Calculated properties

zinc-blende indium monoantimonide by MACE-MPA-0+D3(BJ) (machine-learned potential) → volume 34.8 Å³ per atom [measured: volume 34.12 Å³/atom (diffraction)]
GeSb₂Se₂Te₂ in R3m, #160 by rev-vdW-DF2 → volume 27.7 Å³ per atom
ScSbSe₂Te in R3m, #160 by PET-OMat-S+D3(BJ) (machine-learned potential) → volume 26.7 Å³ per atom
BiSbTe₃ in C2/m, #12 by PBE+D3(BJ) → volume 32.6 Å³ per atom
thortveitite-type Mg2As2O7 in C2/m by MACE-MPA-0 (machine-learned potential) → volume 12.4 Å³ per atom [measured: volume 11.77 Å³/atom (diffraction)]
NiPdCoFe₃ in Cm, #8 by EAM (force field) → volume 12.1 Å³ per atom
ZnMgSiO₄ in Imma, #74 by PBE → volume 9.9 Å³ per atom
GaAl₃As₂Sb₂ in P3m1, #156 by PBEsol → volume 25.9 Å³ per atom